We ran DFT (PBEsol) on Li$_{2}$CuSb (F-43m) (+2% biaxial strain in the (001) plane, other dimensions held) and found that its wavenumber of the lowest-lying optical phonon at the Brillouin zone centre (negative if imaginary) is 118.1 cm^-1.

We ran DFT (PBEsol) on CaZn$_{2}$O$_{3}$ (R3) (at 5 GPa) and found that its calculated E$_{g}$ (direct) is 1.509 eV.

We ran SevenNet-l3i5 (machine-learned potential) on YFe$_{3}$GaBi (P-6m2) (remark: not the ground state) and found that its K$_{0}$ is 81 GPa.

We ran rev-vdW-DF2 on BaSnZr$_{2}$O$_{6}$ (P4/mmm) (at 4 GPa) and found that its calculated E$_{g}$ (direct) is 3.183 eV.

When PbC$_{3}$O$_{8}$ (Cmmm) is calculated with MACE-MPA-0 (machine-learned potential) (remark: without LO-TO splitting), the ω$_{max}$(Γ) is 1168 cm^-1.

When ordered GaTe$_{0.25}$Se$_{0.75}$ (P3m1) (-0.75% uniaxial strain along [1-100]) is calculated with PBEsol+D3(BJ), the calculated band gap is 0.40 eV.

We ran DFT (PBEsol) on wolframite-type manganese tungstate (+4.5% biaxial strain in the (100) plane) and found that its volume is 11.8 Å3/atom. In the lab, unstrained MnWO4 (P2/c) shows a volume of 11.58 Å³/atom (diffraction).

We ran r2SCAN meta-GGA on BaCaPI (Pmm2) and found that its ΔH$_{f}$ is -1.37 eV per atom.

We ran WC on ordered Sn$_{0.5}$Ge$_{0.5}$ (F-43m) and found that its shear sound speed (polycrystalline) is 2.363 km s⁻¹ and its Debye temperature derived from elastic moduli is 253.7 K.

We ran SevenNet-0 (machine-learned potential) on CoNiGeSi (P2$_{1}$) (-1.5% biaxial strain in the (010) plane, other dimensions held) and found that its strain energy E$_{s}$ is 6.801 meV/atom and its average in-plane stress (σ$_{xx}$ + σ$_{yy}$)/2 (tensile > 0) is -6.434 GPa.

When tetragonal lithium indium oxide (+2.4% biaxial strain in the (100) plane) is calculated with PET-OMat-S (machine-learned potential), the volume is 11.7 Å3/atom.

We ran r2SCAN meta-GGA on NaSrSn$_{2}$O$_{6}$ (Cmmm) (on the lattice of NaSrNb2O6) and found that its mean nearest-neighbour (NN) spacing is 2.123 Å and its average Sn-site bond length (6 nearest neighbors) is 2.020 Å.